| crystal | symmetry | case | observed | functional | remark | result |
|---|---|---|---|---|---|---|
| antiperovskite AlSc3C | Pm-3m, cubic | - | - | DFT (LDA) | - | Voigt-Reuss-Hill Poisson ratio ν_VRH 0.182; longitudinal acoustic velocity (polycrystalline average) 8.388 km s⁻¹; transverse sound velocity v_t of the polycrystalline aggregate 5.229 km s⁻¹; θ_D from the mean sound velocity 662.0 K |
| beta-nickel monoaluminide | - | - | Poisson's ratio = 0.307 | DFT-PBEsol | - | Voigt-Reuss-Hill Poisson ratio ν_VRH 0.301; longitudinal acoustic velocity (polycrystalline average) 6.777 km s⁻¹; transverse sound velocity v_t of the polycrystalline aggregate 3.613 km s⁻¹; θ_D from the mean sound velocity 528.8 K |
| Si3As4 | P-43m, cubic | in the Ge3As4 lattice | - | r2SCAN+SOC | - | Voigt-Reuss-Hill Poisson ratio ν_VRH 0.178; longitudinal acoustic velocity (polycrystalline average) 5.029 km s⁻¹; transverse sound velocity v_t of the polycrystalline aggregate 3.147 km s⁻¹; θ_D from the mean sound velocity 361.3 K |
| BaSrZr2O6 | Fm-3m | - | - | DFT-PBEsol | - | Voigt-Reuss-Hill Poisson ratio ν_VRH 0.253; longitudinal acoustic velocity (polycrystalline average) 7.114 km s⁻¹; transverse sound velocity v_t of the polycrystalline aggregate 4.093 km s⁻¹; θ_D from the mean sound velocity 555.8 K |
| Cd2C | Fm-3m, cubic | - | - | DFT-r2SCAN | - | Voigt-Reuss-Hill Poisson ratio ν_VRH 0.324; longitudinal acoustic velocity (polycrystalline average) 4.348 km s⁻¹; transverse sound velocity v_t of the polycrystalline aggregate 2.218 km s⁻¹; θ_D from the mean sound velocity 289.8 K |
| BaCsI3 | Pm-3m, cubic | - | - | DFT-PBEsol | - | Voigt-Reuss-Hill Poisson ratio ν_VRH 0.338 |
| NbTaCs2O6 | Fm-3m, cubic | - | - | DFT-PBE | - | Voigt-Reuss-Hill Poisson ratio ν_VRH 0.225; longitudinal acoustic velocity (polycrystalline average) 6.588 km s⁻¹; transverse sound velocity v_t of the polycrystalline aggregate 3.925 km s⁻¹; θ_D from the mean sound velocity 533.9 K |
| Pt2Ca | Fd-3m, cubic | in the CaAl2 lattice | - | DFT-PBEsol | - | Voigt-Reuss-Hill Poisson ratio ν_VRH 0.277; longitudinal acoustic velocity (polycrystalline average) 3.300 km s⁻¹; transverse sound velocity v_t of the polycrystalline aggregate 1.833 km s⁻¹; θ_D from the mean sound velocity 220.6 K |
| cubic cesium zirconium iodide | - | - | - | DFT-PBE | - | Voigt-Reuss-Hill Poisson ratio ν_VRH 0.276; longitudinal acoustic velocity (polycrystalline average) 1.760 km s⁻¹; transverse sound velocity v_t of the polycrystalline aggregate 0.979 km s⁻¹; θ_D from the mean sound velocity 88.82 K |
| cubic strontium stannate | - | - | - | DFT-r2SCAN | - | Voigt-Reuss-Hill Poisson ratio ν_VRH 0.246; longitudinal acoustic velocity (polycrystalline average) 6.952 km s⁻¹; transverse sound velocity v_t of the polycrystalline aggregate 4.036 km s⁻¹; θ_D from the mean sound velocity 560.6 K |
| NaCl-type lithium iodide | - | - | Poisson's ratio = 0.264 (single crystal, 300 K), longitudinal speed of sound = 2.85 km/s (298 K), transverse speed of sound = 1.608 km/s (isotropic speed), Debye temperature = 200.5 K (calorimetric, low-temperature heat capacity) | DFT-PBEsol | - | Voigt-Reuss-Hill Poisson ratio ν_VRH 0.229; longitudinal acoustic velocity (polycrystalline average) 3.138 km s⁻¹; transverse sound velocity v_t of the polycrystalline aggregate 1.861 km s⁻¹; θ_D from the mean sound velocity 207.9 K |
| CsCl-type AlIr | - | - | - | DFT-PBE | - | Voigt-Reuss-Hill Poisson ratio ν_VRH 0.320; longitudinal acoustic velocity (polycrystalline average) 5.180 km s⁻¹; transverse sound velocity v_t of the polycrystalline aggregate 2.665 km s⁻¹; θ_D from the mean sound velocity 371.8 K |
| rock-salt yttrium antimonide | Fm-3m, cubic | - | - | r2SCAN+rVV10 | - | Voigt-Reuss-Hill Poisson ratio ν_VRH 0.242; longitudinal acoustic velocity (polycrystalline average) 4.505 km s⁻¹; transverse sound velocity v_t of the polycrystalline aggregate 2.628 km s⁻¹; θ_D from the mean sound velocity 280.3 K |
| pyrite-type germanium dioxide | - | - | GeO2 (amorphous): longitudinal speed of sound = 3.61 km/s (290 K), transverse speed of sound = 2.21 km/s (290 K), Debye temperature = 307 K (from elastic constants, sound velocities); GeO2 (amorphous, vitreous): Poisson's ratio = 0.197 (298 K) | DFT (LDA) | - | Voigt-Reuss-Hill Poisson ratio ν_VRH 0.247; longitudinal acoustic velocity (polycrystalline average) 8.496 km s⁻¹; transverse sound velocity v_t of the polycrystalline aggregate 4.924 km s⁻¹; θ_D from the mean sound velocity 792.0 K |
| SnAu3 | Pm-3m, cubic | - | - | DFT (LDA) | - | Voigt-Reuss-Hill Poisson ratio ν_VRH 0.449; longitudinal acoustic velocity (polycrystalline average) 3.228 km s⁻¹; transverse sound velocity v_t of the polycrystalline aggregate 0.981 km s⁻¹; θ_D from the mean sound velocity 126.6 K |
| silver (Ag) | - | - | Poisson's ratio = 0.38 (fcc), longitudinal speed of sound = 3.65 km/s (isotropic), transverse speed of sound = 1.61 km/s (isotropic), Debye temperature = 215 K (fcc) | DFT-PBE | - | Voigt-Reuss-Hill Poisson ratio ν_VRH 0.362; longitudinal acoustic velocity (polycrystalline average) 3.578 km s⁻¹; transverse sound velocity v_t of the polycrystalline aggregate 1.666 km s⁻¹; θ_D from the mean sound velocity 213.9 K |
| lithium fluoride (LiF) | - | - | Poisson's ratio = 0.225, longitudinal speed of sound = 7.149 km/s (NaCl structure, polycrystal, derived from elastic constants and density, VRH average), transverse speed of sound = 4.29 km/s (298 K), Debye temperature = 730 K (calorimetric, near 0 K, from T^3 law) | DFT-r2SCAN | - | Voigt-Reuss-Hill Poisson ratio ν_VRH 0.196; longitudinal acoustic velocity (polycrystalline average) 8.153 km s⁻¹; transverse sound velocity v_t of the polycrystalline aggregate 5.015 km s⁻¹; θ_D from the mean sound velocity 828.1 K |
| normal spinel magnesium orthostannate | - | - | longitudinal speed of sound = 6.83 km/s (spinel, polycrystal), transverse speed of sound = 3.91 km/s (spinel, polycrystal) | DFT-PBE | - | Voigt-Reuss-Hill Poisson ratio ν_VRH 0.294; longitudinal acoustic velocity (polycrystalline average) 6.973 km s⁻¹; transverse sound velocity v_t of the polycrystalline aggregate 3.768 km s⁻¹; θ_D from the mean sound velocity 552.4 K |
| AlNaCs2Cl6 | Fm-3m, cubic | - | - | DFT-PBE | - | Voigt-Reuss-Hill Poisson ratio ν_VRH 0.259; longitudinal acoustic velocity (polycrystalline average) 3.375 km s⁻¹; transverse sound velocity v_t of the polycrystalline aggregate 1.923 km s⁻¹; θ_D from the mean sound velocity 208.5 K |
| AlGaO3 | Pm-3m, cubic | - | - | DFT-r2SCAN | - | Voigt-Reuss-Hill Poisson ratio ν_VRH 0.329; longitudinal acoustic velocity (polycrystalline average) 7.626 km s⁻¹; transverse sound velocity v_t of the polycrystalline aggregate 3.852 km s⁻¹; θ_D from the mean sound velocity 606.6 K |
| PtSTe | F-43m, cubic | - | - | DFT-r2SCAN | - | Voigt-Reuss-Hill Poisson ratio ν_VRH 0.287; longitudinal acoustic velocity (polycrystalline average) 3.288 km s⁻¹; transverse sound velocity v_t of the polycrystalline aggregate 1.797 km s⁻¹; θ_D from the mean sound velocity 203.6 K |
| cesium sodium indium chloride (Cs2NaInCl6) | Fm-3m, cubic | - | - | vdW-DF2 | - | Voigt-Reuss-Hill Poisson ratio ν_VRH 0.273; longitudinal acoustic velocity (polycrystalline average) 3.506 km s⁻¹; transverse sound velocity v_t of the polycrystalline aggregate 1.959 km s⁻¹; θ_D from the mean sound velocity 205.6 K |
| InCr3N | Pm-3m, cubic | - | - | DFT-PBEsol | - | Voigt-Reuss-Hill Poisson ratio ν_VRH 0.280; longitudinal acoustic velocity (polycrystalline average) 7.096 km s⁻¹; transverse sound velocity v_t of the polycrystalline aggregate 3.920 km s⁻¹; θ_D from the mean sound velocity 574.4 K |
| In3GaP4 | P-43m | - | - | r2SCAN+rVV10 | - | Voigt-Reuss-Hill Poisson ratio ν_VRH 0.277; theoretical Vickers hardness (H_v, empirical model) 5.917 GPa; longitudinal acoustic velocity (polycrystalline average) 5.233 km s⁻¹; transverse sound velocity v_t of the polycrystalline aggregate 2.904 km s⁻¹; θ_D from the mean sound velocity 333.7 K |
| rock-salt KCl | Fm-3m | - | Poisson's ratio = 0.27 (cubic, polycrystal, 293 K), longitudinal speed of sound = 3.92 km/s (298 K), transverse speed of sound = 2.19 km/s (isotropic average), Debye temperature = 227 K (from elastic constants at ordinary temperatures) | PBEsol+SOC | - | Voigt-Reuss-Hill Poisson ratio ν_VRH 0.272; longitudinal acoustic velocity (polycrystalline average) 3.968 km s⁻¹; transverse sound velocity v_t of the polycrystalline aggregate 2.220 km s⁻¹; θ_D from the mean sound velocity 235.5 K |
| rubidium aluminate (RbAlO2) | Fd-3m, cubic | - | - | DFT (LDA) | - | Voigt-Reuss-Hill Poisson ratio ν_VRH 0.323; longitudinal acoustic velocity (polycrystalline average) 6.484 km s⁻¹; transverse sound velocity v_t of the polycrystalline aggregate 3.315 km s⁻¹; θ_D from the mean sound velocity 441.1 K |
| α-tin | - | - | Debye temperature = 210 K (gray); Sn (I41/amd): Poisson's ratio = 0.36, Vickers hardness = 7 kgf/mm² (microhardness), longitudinal speed of sound = 3.3 km/s (isotropic), transverse speed of sound = 1.67 km/s (298 K) | WC | - | Voigt-Reuss-Hill Poisson ratio ν_VRH 0.286; theoretical Vickers hardness (H_v, empirical model) 3.170 GPa; longitudinal acoustic velocity (polycrystalline average) 3.552 km s⁻¹; transverse sound velocity v_t of the polycrystalline aggregate 1.944 km s⁻¹; θ_D from the mean sound velocity 196.4 K |
| GeZrO3 | Pm-3m | - | - | RPBE | - | Voigt-Reuss-Hill Poisson ratio ν_VRH 0.305; longitudinal acoustic velocity (polycrystalline average) 7.160 km s⁻¹; transverse sound velocity v_t of the polycrystalline aggregate 3.795 km s⁻¹; θ_D from the mean sound velocity 519.2 K |
| Nb2CaBaO6 | Fm-3m, cubic | in the BaSrNb2O6 lattice | - | vdW-DF-cx | - | Voigt-Reuss-Hill Poisson ratio ν_VRH 0.287; longitudinal acoustic velocity (polycrystalline average) 7.191 km s⁻¹; transverse sound velocity v_t of the polycrystalline aggregate 3.929 km s⁻¹; θ_D from the mean sound velocity 548.9 K |
| β-iron telluride | - | - | - | r2SCAN+rVV10 | doubtful | Voigt-Reuss-Hill Poisson ratio ν_VRH 0.270 |
| Ni2Na | Fd-3m, cubic | - | - | DFT-PBEsol | - | Voigt-Reuss-Hill Poisson ratio ν_VRH 0.257; longitudinal acoustic velocity (polycrystalline average) 5.521 km s⁻¹; transverse sound velocity v_t of the polycrystalline aggregate 3.157 km s⁻¹; θ_D from the mean sound velocity 438.4 K |
| Nowotny–Juza lithium zinc phosphide | - | - | - | vdW-DF-C09 | - | Voigt-Reuss-Hill Poisson ratio ν_VRH 0.187; longitudinal acoustic velocity (polycrystalline average) 6.297 km s⁻¹; transverse sound velocity v_t of the polycrystalline aggregate 3.908 km s⁻¹; θ_D from the mean sound velocity 513.8 K |